{"compound": "MoS4Se2W2", "space_group": "P3m1", "system": "ε_[0001] = +2%, uniaxial", "method": "PBE+D3(BJ)", "hole eff. mass (directional harmonic avg.) [m0]": 0.815, "ΔE vs. the undeformed cell [meV/atom]": 1.008, "uniaxial normal stress (compression negative) [GPa]": 0.991}
{"compound": "body-centered tetragonal OZn", "experiment": "OZn (zincite, P63mc): formation enthalpy = -348.3 kJ/mol (298 K)", "method": "PBE+D3(BJ)", "ΔH_f [eV atom⁻¹]": -1.4}
{"compound": "Se", "space_group": "Pmma", "system": "biaxially strained by +1.5% in the (010) plane", "method": "DFT-LDA", "DOS within ~0.2 eV of E_F [states/eV per atom]": 0.521}
{"compound": "CPbSi3", "space_group": "C2/m", "method": "DFT (PBEsol)", "computed energy band gap [eV]": 0.0}
{"compound": "WNbO4", "space_group": "Cmmm", "method": "DFT (PBE)", "V/N [Å3/atom]": 12}
{"compound": "MnO6RuY2", "space_group": "Fm-3m", "method": "DFT (PBE)", "net magnetic moment μ [μ_B/atom]": 0.4}
{"compound": "A-type Gd2O3", "experiment": "Gd2O3 (Ia-3): bulk modulus = 134 GPa (powder, equation of state)", "method": "DFT (PBE)", "bulk modulus K [GPa]": 134}
{"compound": "BrCl2ISr2", "space_group": "R3m", "system": "biaxially strained by +2.4% in the (0001) plane", "method": "DFT (PBEsol)", "computed min. direct gap [eV]": 4.207}
{"compound": "Fe2PdPt", "space_group": "Pmm2", "system": "FM ordering", "method": "DFT (PBE)", "net magnetic moment μ [μ_B/atom]": 1.6}
{"compound": "ScInN2", "space_group": "Pm", "method": "DFT (PBEsol)", "computed min. direct gap [eV]": 1.543}
{"compound": "NiAs-type MoN", "space_group": "P63/mmc", "system": "biaxially strained by +0.8% in the (11-20) plane", "method": "DFT (PBE)", "DOS within ~0.2 eV of E_F [states/eV per atom]": 0.474, "⟨v_F⟩ [10⁵ m/s]": 6.909}
{"compound": "PbSSeZn", "space_group": "P3m1", "method": "PET-OMat-S (machine-learned potential)", "remark": "doubtful: the cell is unstable against strain in DFT", "second-order elastic constant C11 [GPa]": 53.83, "second-order elastic constant C12 [GPa]": 24.83, "second-order elastic constant C13 [GPa]": 26.15, "second-order elastic constant C33 [GPa]": 55.89, "second-order elastic constant C44 [GPa]": -14.59}